[DFT-PBEsol] rock-salt niobium carbide (space group Fm3̄m), at 3 GPa: volume = 10.9 Å³ per atom [experiment: NbC (Fm-3m) at ambient pressure: volume 11.16 Å³/atom (diffraction)]
[PET-OMAD-S (machine-learned potential)] Al₂PSb (space group P4̄m2): volume = 24.4 Å³ per atom
[DFT-PBE] MoSiC₂ (space group P6₃mc), on the lattice of ZrSiC2 (remark: doubtful): density of states within about 0.2 eV of the Fermi level = 0.439 states/eV per atom
[DFT-PBE] VP (vanadium phosphide) (space group P6₃/mmc), on the lattice of TiP: density of states within about 0.2 eV of the Fermi level = 1.187 states/eV per atom
[PET-MAD-S 1.6 (machine-learned potential)] wurtzite silicon carbide, -2.4% uniaxial strain along [0001]: mean lattice thermal conductivity at 300 K = 543.2 W/(m K), lattice thermal conductivity across the c axis at 300 K = 571.7 W/(m K), lattice thermal conductivity along the c axis at 300 K = 486.1 W/(m K), mean lattice thermal conductivity at 300 K with a single isotope of each element = 600.4 W/(m K) [experiment: SiC (6H, P63mc): thermal conductivity 4.9 W/(cm K) (single crystal, in the basal plane, 300 K, n-type, N impurity 1e17 per cm3, longitudinal heat flow); unstrained SiC (4H, P63mc): thermal conductivity 345 W/(m K) (single crystal, along c, 300 K, semi-insulating); unstrained SiC (6H, P63mc): thermal conductivity 4.9 W/(cm K), or 490 W/(m K) (300 K)]
[DFT-PBEsol] rock-salt yttrium arsenide, -3% biaxial strain in the (001) plane: density of states within about 0.2 eV of the Fermi level = 0.119 states/eV per atom, Drude plasma energy (mean over directions) = 2.802 eV, Drude plasma energy (along c) = 2.718 eV, resistivity times mean free path, ρλ (mean over directions) = 47.91 10⁻¹⁶ Ω m², resistivity times mean free path, ρλ (in the basal plane) = 46.39 10⁻¹⁶ Ω m², resistivity times mean free path, ρλ (along c) = 51.28 10⁻¹⁶ Ω m²
[DFT-PBEsol] Sn4SbAs3 (space group Pm-3m) (remark: doubtful): elastic Debye temperature = 252.3 K
[DFT-PBEsol] InBN₂ (space group P4̄m2), -1% biaxial strain in the (001) plane: strain normal to the (001) plane = 0.711 %
[rigid-ion Morse (force field)] rutile germanium dioxide (space group P4₂/mnm), -2.4% biaxial strain in the (001) plane (remark: without LO-TO splitting): top optical phonon = 1030 cm⁻¹ [experiment: unstrained GeO2 (rutile-type, P42/mnm): highest zone-centre phonon 873 cm⁻¹ (300 K, micro-Raman spectroscopy)]
[DFT-r2SCAN] cubic perovskite CsHgF3 (space group Pm-3m), at 10 GPa (remark: doubtful): hole mass (harmonic mean over directions) = 0.784 m_e
[MACE-MPA-0 (machine-learned potential)] HfMoWC₂ (hafnium molybdenum tungsten carbide) (space group R3m): volume = 12.5 Å³ per atom
[rSCAN] Ga₂AlAs₃ (gallium aluminum arsenide) (space group I4̄m2), on the lattice of In2AlAs3: calculated smallest direct gap = 0.299 eV
[DFT-r2SCAN] YScIn₂N₄ (yttrium scandium indium nitride) (space group P4mm): calculated smallest direct gap = 1.074 eV
[PET-OMAD-S (machine-learned potential)] cubic zirconium trialuminide: bulk modulus = 95 GPa
[DFT-r2SCAN] B2 ScAg (space group Pm-3m), +1% uniaxial strain along [001]: volume = 19.9 Å³ per atom [experiment: unstrained ScAg (Pm-3m): volume 19.86 Å³/atom (diffraction)]
[GW (G₀W₀@PBE)] zinc-blende GaP (space group F-43m): calculated smallest direct gap = 2.790 eV [experiment: smallest direct gap 2.78 eV (E0 end point of the alloy series)]